How well do first-principles methods describe Hg(C5H3N6)2·2H2O (P21/c)?

Volume: calculated: r2SCAN+rVV10 10.24 Å³/atom | experiment: 10.88 Å³/atom (296 K, diffraction)